Computed values

[GW (G0W0@PBE)] 4H-CSi, input structure in space group P63mc: calculated energy band gap = 3.1 eV; vs experiment: band gap = 3.2 eV (4H, indirect)
[PBE] C4Hf3NZr2 [Cm, no. 8], (100) biaxial strain, ε = -1%: DOS near EF (about ±0.2 eV) = 0.157 states/eV per atom
[SevenNet-0 (machine-learned potential)] α-O2Te: V/N = 16 A^3/atom; vs experiment: volume = 14.70 Å³/atom (diffraction)
[HSE06] SrCaPbTiO6 [I-4], -0.75% biaxial strain in the (001) plane: calculated direct band gap = 3.215 eV
[HSE06@PBE] ordered Cd0.5Hg0.5BrI [P-4m2, no. 115], (001) biaxial strain, ε = -1.5%: calculated direct band gap = 2.125 eV
[HSE06@PBE] Bi3SbSe3Te3 [Cm, no. 8], (001) biaxial strain, ε = +1%: calculated direct band gap = 0.890 eV
[PBEsol] B4CoIr10Mg4Ni [P4/m, no. 83], -3.6% (001) biaxial strain, out-of-plane dimension fixed: magnetic moment = 0.1 Bohr magnetons per atom
[SevenNet-l3i5 (machine-learned potential)] Ba3Hf3Al2As2 [P-4m2] (remark: without LO-TO splitting): top zone-centre optical mode = 267 cm-1
[PBE] scandium nickel silicide Sc3Ni4Si4 [Immm, no. 71]: formation enthalpy = -0.8 eV atom⁻¹
[PBEsol] PdPtSi2 [Pmc21]: DOS near EF (about ±0.2 eV) = 0.254 states/eV per atom
[PBEsol] ZrTaCu2 [P4mm], +2% biaxial strain in the (001) plane: calculated energy band gap = 0.0 eV
[r2SCAN] ordered ScGa0.5Al0.5O3 [P-6m2, no. 187], -3% (0001) biaxial strain, out-of-plane dimension fixed: me* = 0.64 m_e
[PBEsol] SrSnO3 [Pm-3m], at 10 GPa: unit cell dimension a = 3.989 Å, calculated density = 6.654 g/cm³, mean nearest-neighbour distance = 2.160 Å, average nearest-neighbor distance at the 6-coordinate Sn site = 1.994 Å; vs experiment: SrSnO3 (perovskite, Pnma) at ambient pressure: density = 6.434 g/cm³ (from unit-cell volume)
[PBE+D3(BJ)] WMoSe4 [P-6m2], +3% biaxial strain in the (0001) plane: V/N = 21 A^3/atom
[PBE] ordered Cd0.5Hg0.25Zn0.25Se [Cm, no. 8]: formation enthalpy = -0.5 eV atom⁻¹
[r2SCAN] strontium hafnium manganese oxide Sr3HfMn2O9 [P4mm, no. 99], (001) biaxial strain, ε = -1.5%: magnetic moment = 0.0 Bohr magnetons per atom
[PET-OMat-S (machine-learned potential)] cobalt arsenide Co2As [P4/nmm, no. 129]: formation enthalpy = -0.1 eV atom⁻¹; vs experiment: Co2As (phase not stated): formation enthalpy = -39.7 kJ/mol (298.15 K)
[LDA] cadmium iodide CdI2, sheet, biaxial in-plane strain ε = -1%: E_vac − E_CBM = 4.0 eV
[PBEsol] PtZrS4, sheet: hole effective mass (harmonic mean over directions) = 1.130 m_e
[PET-MAD-S 1.6+D3(BJ) (machine-learned potential)] ordered Ba0.5Ca0.5TiO3 [P4/mmm, no. 123], +1.5% (001) biaxial strain, out-of-plane dimension fixed: strain energy = 7.054 meV atom⁻¹, average of the two in-plane principal stresses (tension taken as positive) = 6.066 GPa
[PBE+D3(BJ)] HfTiS4 [P-3m1], -1.2% uniaxial strain along [0001]: strain energy = 0.623 meV atom⁻¹, stress along the uniaxial loading direction (positive for tension) = -0.646 GPa
[MACE-MPA-0 (machine-learned potential)] CaPbHf2O6 [P4/mmm]: V/N = 14 A^3/atom
[PBE+D3(BJ)] ordered W0.5Mo0.5S0.5Se1.5 [P3m1, no. 156]: V/N = 19 A^3/atom
[r2SCAN+D4] In2AlP2As [P3m1]: me* = 0.10 m_e
[r2SCAN] ZnTe [F-43m], +3% uniaxial strain along [110]: calculated direct band gap = 1.697 eV; vs experiment: unstrained ZnTe (zincblende, F-43m): band gap = 2.28 eV (300 K)
[PBEsol] CGeO4 [P2, no. 3] (remark: without LO-TO splitting): top zone-centre optical mode = 1161 cm-1
[r2SCAN] CGeSnTa [P3m1, no. 156]: DOS near EF (about ±0.2 eV) = 0.481 states/eV per atom, ⟨vF⟩ = 4.561 10⁵ m/s
[vdW-DF-cx] copper selenide CuSe [P63mc, no. 186]: V/N = 21 A^3/atom; vs experiment: CuSe (P63/mmc): volume = 19.31 Å³/atom (diffraction)
[HSE06@PBE] Al2BN3, sheet, biaxial in-plane strain ε = -2%: calculated energy band gap = 4.5 eV
[r2SCAN] AlGaLaO6Y [R3, no. 146], +3% (0001) biaxial strain, out-of-plane dimension fixed: calculated energy band gap = 4.4 eV
[r2SCAN+rVV10] Pt5SSe6Te3 [P3m1]: calculated energy band gap = 0.0 eV
[PBE] O6Si2Sn [C2, no. 5], uniaxially strained by +0.5% along [100]: unit cell dimension a = 9.410 Å, b-axis length = 4.960 Å, c = 5.756 Å, calculated density = 3.349 g/cm³, mean nearest-neighbour distance = 1.669 Å, minimum first-shell coordination distance d_min of Si = 1.630 Å